According to PBE, ordered Ge0.5Si0.5C (P3m1) (+1% biaxial strain in the (0001) plane) has a calculated lowest direct band-gap energy E_dir of 3.043 eV.
At the GW (G₀W₀@PBEsol) level, YAl3O6 (C2/m) (-3.6% biaxial strain in the (001) plane) shows a calculated lowest direct band-gap energy E_dir of 7.191 eV.
According to HSE06, a sheet of CdBr2 has a calculated lowest direct band-gap energy E_dir of 4.644 eV.
According to PBEsol, a sheet of WMoS4 (+0.75% uniaxial strain in its plane, at right angles to a shortest lattice vector) has a calculated lowest direct band-gap energy E_dir of 1.790 eV.
At the vdW-DF-cx level, a 2D sheet of ordered WS1.5Se0.5 (+4% uniaxial strain along a shortest lattice vector, other dimensions held) shows a calculated lowest direct band-gap energy E_dir of 1.602 eV.
At the HSE06 level, SnTi2PbO6 (P4/mmm) (at 12 GPa) shows a calculated lowest direct band-gap energy E_dir of 2.164 eV.
According to revTPSS, HTaO3 (R-3) has a calculated lowest direct band-gap energy E_dir of 3.117 eV.
According to HSEsol, HfFeLa2S6 (Fm-3m) has a calculated lowest direct band-gap energy E_dir of 1.403 eV.
According to PBE0@PBE, SrZnO2 (Pnma) has a calculated lowest direct band-gap energy E_dir of 4.643 eV. Experimentally, SrZnO2 (Pnma) has a band gap of 3.95 eV (nanostructure, optical absorption edge).
At the PBEsol level, Cd2PbSeTe2 (Imm2) (at 4 GPa) shows a calculated lowest direct band-gap energy E_dir of 1.169 eV.
At the GW (G₀W₀@PBE) level, AlN (P6_3/mmc) (at 3 GPa) shows a calculated lowest direct band-gap energy E_dir of 3.973 eV. As measured, AlN (F-43m) has a smallest direct gap of 5.93 eV (film, spectroscopic ellipsometry).
According to HSE06, double perovskite Ba2ScNbO6 (Fm-3m) has a calculated lowest direct band-gap energy E_dir of 4.133 eV.
According to vdW-DF-cx, rock salt SnTe (Fm-3m) (remark: doubtful: the gap is so narrow that the bands may be crossed or inverted) has a calculated lowest direct band-gap energy E_dir of 0.067 eV. In the lab, SnTe (Fm-3m) shows a band gap of 0.18 eV (rock salt).
At the PBE0@PBE level, In2Ge2O7 (Fd-3m) (at 1.5 GPa) shows a calculated lowest direct band-gap energy E_dir of 3.854 eV. In experiments on In2Ge2O7 (C2/m) at ambient pressure, the band gap is 4.43 eV.
At the PBE level, MgO (Fm-3m) (+1.5% uniaxial strain along [111]) shows a calculated lowest direct band-gap energy E_dir of 4.339 eV. When unstrained MgO (Fm-3m) is measured, the band gap is 7.7 eV (direct, optical).
At the HSE06@PBE level, clinoenstatite-type MgGeO3 (+1.2% uniaxial strain along [001]) shows a calculated lowest direct band-gap energy E_dir of 4.611 eV. In the lab, unstrained MgGeO3 (Pbca) shows an optical gap of 5.68 eV (polycrystal, 295 K, diffuse reflectance).
According to vdW-DF-cx, ordered Mg0.5Zn0.5O (Pm) (+1% biaxial strain in the (010) plane) has a calculated lowest direct band-gap energy E_dir of 1.720 eV. Measurements on Mg0.5Zn0.5O (alloy, P63mc) find a band gap of 4.5 eV (film).
At the HSE06@PBE level, ordered Sn0.5Ge0.5O (P4/nmm) (+1.5% biaxial strain in the (001) plane) shows a calculated lowest direct band-gap energy E_dir of 2.608 eV.
According to HSE06@PBE, AgLiS (Cmcm) (+2% biaxial strain in the (010) plane, other dimensions held) has a calculated lowest direct band-gap energy E_dir of 3.124 eV.
At the LDA (VWN) level, ordered Cd0.5Hg0.25Zn0.25S (P3m1) (-3% uniaxial strain along [11-20]) shows a calculated lowest direct band-gap energy E_dir of 0.356 eV.
According to GW (G₀W₀@PBE), Tl3SbTe3 (R3m) has a calculated lowest direct band-gap energy E_dir of 0.544 eV.
At the r2SCAN level, TlNaCl3 (Fm-3m) shows a calculated lowest direct band-gap energy E_dir of 1.660 eV.
At the r2SCAN level, HfGeO4 (Cmmm) (-0.8% biaxial strain in the (010) plane) shows a calculated lowest direct band-gap energy E_dir of 2.338 eV.
According to rSCAN, TiC (P3m1) (remark: doubtful: the gap is so narrow that the bands may be crossed or inverted) has a calculated lowest direct band-gap energy E_dir of 0.479 eV.
At the HSE03 level, Sc2LaF9 (Cmmm) shows a calculated lowest direct band-gap energy E_dir of 8.394 eV.
According to PBE, a 2D sheet of In6TeS5 (+1.5% uniaxial strain along a shortest lattice vector, other dimensions held) has a calculated lowest direct band-gap energy E_dir of 1.885 eV.
At the HSEsol level, ordered MoS0.25SeTe0.75 (Pm) shows a calculated lowest direct band-gap energy E_dir of 1.199 eV.
At the PBEsol level, ordered Cd0.25Zn0.75O (P3m1) (on the lattice of MgZn3O4) (remark: doubtful: the gap is so narrow that the bands may be crossed or inverted) shows a calculated lowest direct band-gap energy E_dir of 0.109 eV. As measured, Cd0.25Zn0.75O (alloy, P63mc) has a band gap of 2.46 eV (film, near-band-edge luminescence).
At the LDA level, willemite-II Si3N4 (+2.4% uniaxial strain along [001]) shows a calculated lowest direct band-gap energy E_dir of 4.021 eV. In the lab, unstrained Si3N4 (γ, spinel, Fd-3m) shows a band gap of 5.05 eV.
At the PBE+D3(BJ) level, ordered HfS1.5Se0.5 (P3m1) (at 2 GPa) shows a calculated lowest direct band-gap energy E_dir of 1.329 eV.
According to HSE06@PBE, LaBa2SbO6 (R-3) (+1.5% shear strain between [1-100] and [11-20]) (remark: doubtful: the k-points may have missed a band edge, or a crossing of bands) has a calculated lowest direct band-gap energy E_dir of 6.021 eV.
According to GW (G₀W₀@PBEsol), cubic GaAs (-3% biaxial strain in the (001) plane, other dimensions held) has a calculated lowest direct band-gap energy E_dir of 1.290 eV. As measured, unstrained GaAs (F-43m) has a band gap of 1.42 eV (300 K, bulk).